Simulation summary

| compound | space group | case | theory | remark | result | measured |
|---|---|---|---|---|---|---|
| AgAlSe2(101) | P42/m | t_film = 8.6 Å | HSEsol | - | calculated minimum direct energy gap 3.502 eV | bulk AgAlSe2 (I-42d): band gap = 2.55 eV |
| Zr2MoCu | Fm-3m | W at the Mo position (W_Mo), substituted fraction x = 1/8 | HSE06 | - | substitution energy 0.51 eV | - |
| YCu3P2 | C2/m | - | PET-OMat-S (machine-learned potential) | - | bulk elastic modulus 80 GPa | - |
| Sc8P3Te3S | R-3m | - | MS2 | - | DOS within ~0.4 eV of EF 0.480 states/eV per atom | - |
| La3GaSi(010) | P21/m | t_film = 9.7 Å | HSEsol+SOC | - | electron work function 3.20 eV | - |
| Sr2CoO2Cl2 | I4/mmm | Al at the Co position (Al_Co), substituted fraction x = 1/5 | r2SCAN+rVV10 | - | DOS within ~0.4 eV of EF 0.097 states/eV per atom; degree of spin polarisation around EF -83.98 %; net spin magnetisation per cell 11 Bohr magnetons; highest spin moment of any atom 2.384 Bohr magnetons | - |
| Ruddlesden-Popper Ba2ZrO4 | - | W at the Zr position (W_Zr), substituted fraction x = 1/5 | LDA | doubtful: the moment doesn't fit the electron count, so bands are partly filled on this k-mesh | net spin magnetisation per cell 1.776 Bohr magnetons; highest spin moment of any atom 1.097 Bohr magnetons | - |
| SrLaIr2Ga2 | P-3m1 | (11-20) surface, 8.6 Å film | vdW-DF-cx | - | calculated band-gap energy 0.00 eV | - |
| Mg2ScCu(100) | I4/mmm | t_film = 8.9 Å | HSE06 | - | electron work function 3.36 eV | - |
| Ca2NiC2 | P-3m1 | - | r2SCAN | - | DOS within ~0.4 eV of EF 0.469 states/eV per atom | - |
| PdSi3P4 | I-42m | Ga at the Si position (Ga_Si) (site 1 of 2), substituted fraction x = 1/12 | SCAN | - | substitution energy -0.10 eV | - |
| Sr8N4O | F-43m | - | HISS+SOC | - | calculated band-gap energy 0.98 eV | - |
| WVO4 | Pbcn | - | MACE-MPA-0 (machine-learned potential) | not the ground state; without LO-TO splitting | highest phonon wavenumber at q = 0 (without LO–TO splitting) 584 cm^-1 | - |
| TaNb2 | - | (001) film, about 10 Å thick, with Ni for the outermost Nb | HSE06 | - | DOS within ~0.2 eV of EF 0.945 states/eV per atom | - |
| V4FeGe3 | C2/c | Co at the Fe position (Co_Fe), substituted fraction x = 1/4 | SevenNet-0 (machine-learned potential) | - | substitution energy -0.02 eV | - |
| MgYIr4 | F-43m | neutral antisite Mg on the Ir sublattice (Mg_Ir), 24-atom supercell | r2SCAN | - | DOS within ~0.4 eV of EF 0.643 states/eV per atom | - |
| Sr2Ag6In | P-3m1 | - | PBEsol | - | bulk elastic modulus 62 GPa | - |
| Ta2Mo2CN3 | P3m1 | W at the Mo position (W_Mo) (next to 3 C and 3 N), W doping level: 25% | TPSS | - | DOS within ~0.4 eV of EF 0.322 states/eV per atom | - |
| In2Ga3N3As2 | Cm | - | r2SCAN | - | DOS within ~0.2 eV of EF 0.061 states/eV per atom | - |
| LaSc2AlO6 | R3 | - | PBEsol | - | elastic constant C44 78.81 GPa; Poisson's ratio from the Hill-averaged bulk and shear moduli 0.284; longitudinal sound velocity vl (polycrystalline) 7.569 km/s; aggregate shear-wave velocity VS 4.158 km/s; ΘD (elastic) 613.3 K | - |
| Hf5Co2Pt | Fmmm | Ag at the Pt position (Ag_Pt), substituted fraction x = 1/4 | r2SCAN | - | DOS within ~0.4 eV of EF 0.855 states/eV per atom | - |
| HfZr3SiC2 | Cmcm | - | HSE06 | - | DOS within ~0.4 eV of EF 0.339 states/eV per atom; formation energy referenced to the Cmcm phases of Zr4SiC2 and Hf4SiC2 3.529 meV/atom | - |
| TaNb9(101) | P4/mmm | t_film = 6.4 Å | r2SCAN | - | electron work function 3.56 eV | - |
| La5Ir2O12 | C2/m | Sn at the Ir position (Sn_Ir), substituted fraction x = 1/4 | r2SCAN | - | substitution energy -2.71 eV | - |